{"compound": "tetragonal Cd2Ni3Co3C2", "space_group": "P4mm", "method": "MACE-MPA-0 (machine-learned potential)", "VRH shear modulus G [GPa]": 68.98, "Young's modulus (Voigt–Reuss–Hill average) [GPa]": 182.2, "energy relative to the ordered Pmmm structure [meV atom⁻¹]": -10.40, "isotropic Poisson ratio (VRH)": 0.321, "longitudinal sound speed in the polycrystalline material [km s⁻¹]": 5.454, "polycrystalline shear wave velocity [km s⁻¹]": 2.803}
{"compound": "Sn2HfTiO6", "space_group": "Amm2", "system": "+2.4% uniaxial strain along [001]", "method": "DFT (PBEsol)", "unit-cell parameter a [Å]": 7.777, "b [Å]": 5.713, "lattice parameter c [Å]": 6.069, "crystallographic density Dx [g/cc]": 6.894, "mean distance to the closest neighbouring atom [Å]": 1.969, "minimum first-shell distance around O [Å]": 1.818}
{"compound": "TaPb2CGe2", "space_group": "P3m1", "method": "DFT (PBEsol)", "crystallographic density Dx [g/cc]": 9.322, "mean distance to the closest neighbouring atom [Å]": 2.387, "unit-cell parameter a [Å]": 3.552, "lattice parameter c [Å]": 12.27, "average first-shell bond length around the Pb site [Å]": 2.251}
{"compound": "trigonal GaAl2P2As", "space_group": "P3m1", "method": "DFT (PBE)", "me* [m_0]": 0.35}
{"compound": "SrEuTi2O6", "space_group": "Fm-3m", "system": "at 9 GPa", "method": "DFT (PBEsol)", "electronic DOS g(EF) [states/eV per atom]": 0.406, "spin polarization near the Fermi level [%]": 64.29, "maximum spin magnetic moment on a single atom [μ_B]": 6.459}
{"compound": "hexagonal ReSSe", "space_group": "P63mc", "method": "PBE+D3(BJ)", "remark": "without LO-TO splitting", "maximum zone-center phonon frequency (no LO-TO splitting) [cm^-1]": 362}
{"compound": "monoclinic CoCrSi6P6", "space_group": "P21", "method": "DFT (PBE)", "unit-cell parameter a [Å]": 6.028, "b [Å]": 5.822, "lattice parameter c [Å]": 13.06, "β (conventional cell) [°]": 90.60}
{"compound": "trigonal ordered Ga0.625Al0.375As", "space_group": "P3m1", "system": "P3m1 ordered phase, 25% dissimilar pairs", "method": "PET-MAD-S 1.6 (machine-learned potential)", "formation energy [eV per atom]": -0.5}
{"compound": "TaNbN", "space_group": "P4/nmm", "method": "DFT (PBE)", "average DOS within approximately ±0.2 eV of the Fermi level [states/eV per atom]": 0.573}
{"compound": "hcp Ni", "space_group": "P63/mmc", "method": "DFT (PBE)", "V/N [Å3/atom]": 11, "experiment": "Ni (Fm-3m): volume 10.94 Å³/atom (diffraction)"}
{"compound": "tetragonal ordered Cd0.5Zn0.5S", "space_group": "P-4m2", "method": "DFT (PBEsol)", "remark": "doubtful: the k-mesh, or the interpolation on it, may be too coarse", "average ε∞": 6.326}
{"compound": "LiAgH2O2", "space_group": "Pma2", "method": "DFT (PBEsol)", "calculated minimum direct energy gap [eV]": 1.867}
{"compound": "A-Gd2O3", "system": "uniaxially strained by -1.5% along [1-100]", "method": "DFT (PBEsol)", "net magnetization [μ_B/atom]": 2.8}
{"compound": "zinc-blende Si0.5Ge0.5", "method": "r2SCAN meta-GGA", "V/N [Å3/atom]": 21}
{"compound": "double perovskite WMgSr2O6", "space_group": "I4/m", "system": "at 20 GPa", "method": "DFT (PBE)", "average ε∞": 4.450, "n_avg (long-wavelength limit, mean over directions)": 2.110, "birefringence (ne − no)": 0.019}
{"compound": "rhombohedral Co3PtSi4", "space_group": "R3", "method": "GFN1-xTB (tight binding)", "remark": "without LO-TO splitting", "maximum zone-center phonon frequency (no LO-TO splitting) [cm^-1]": 391}